First-principles data

Compound; Symmetry; experimental value; Method; E_f [eV per atom]
SrAg2; Imma; -; DFT-r2SCAN; -0.3
Sr3Al3Ge2SbO14; P321; -; DFT-r2SCAN; -2.8
InAsSe; Pbam; -; DFT-HSE06; -0.4
Cd₂ZnTe₂Se; I-4m2, no. 119; -; r²SCAN+rVV10; -0.6
normal spinel MgIn₂O₄; -; -; r²SCAN+rVV10; -2.2
ZrTi₄N₂; R-3m, no. 166; -; r²SCAN+D4; -1.2
Th₅Rh₂; C2/c, no. 15; -; DFT-r2SCAN; -0.5
CuNbO₃F; P-1, no. 2; -; r²SCAN+U+rVV10; -2.4
ordered Mg₀.₂₅Zn₀.₇₅Se; P-43m, no. 215; -; DFT-r2SCAN; -1.0
PbSnTe₂; R-3m, no. 166; -; DFT-r2SCAN; -0.4
K₂AsTe₃; P2₁/c, no. 14; -; r²SCAN+rVV10; -0.7
L10 MnGa; P4/mmm, no. 123; -; DFT-r2SCAN; -0.2
LiNd₂S₃; Immm, no. 71; -; DFT-r2SCAN; -2.1
LuAgTe₂; P3m1, no. 156; -; DFT-r2SCAN; -1.0
huanzalaite (MgWO₄); -; formation enthalpy = -1517 kJ/mol (298 K, Kubaschewski's thermochemical tables); r²SCAN+rVV10; -2.7
HfPtAu; P4/nmm, no. 129; -; DFT-r2SCAN; -1.0
Zn₂Co₃O₈; P6₃mc, no. 186; -; DFT-r2SCAN; -1.3
defect chalcopyrite CdAl₂Te₄; -; -; HSE06+D3; -0.5
TiNi₃Al₂; P-3m1, no. 164; -; DFT-r2SCAN; -0.6
ferroelectric LiTaO3; R3c; formation enthalpy = -1419.2 kJ/mol (hexagonal, 298 K); r²SCAN+rVV10; -3.0
Sc2TiO5; Cmc21; -; DFT-r2SCAN; -3.7
InPS₄; I-4, no. 82; -; DFT-HSE06; -0.5
Cu2MgGeSe4; I-42m; -; r²SCAN+rVV10; -0.6
AsHS₂; Pna2₁, no. 33; -; DFT-r2SCAN; -0.2
Tm-123 (Ba₂TmCu₃O₇); -; -; DFT-r2SCAN; -2.1
ScZr₃N₄; Cmmm, no. 65; -; DFT-r2SCAN; -2.0
Pt₂RhGe; I4/mcm, no. 140; -; DFT-r2SCAN; -0.3
zinc-blende ZnS; F-43m, no. 216; formation enthalpy = -206 kJ/mol, or -1.07 eV/atom (298 K, thermochemical tables); r²SCAN+rVV10; -1.0
ZnIn₂Te₄; P2/m, no. 10; -; r²SCAN+rVV10; -0.4
Ag₂MgGeS₄; I-4, no. 82; -; DFT-r2SCAN; -0.7
rucklidgeite (PbBi₂Te₄); R-3m, no. 166; formation enthalpy = -168.5 kJ/mol (298 K); vdW-DF3-opt2; -0.3
C6Te2F12; P21/c; -; DFT-r2SCAN; -1.3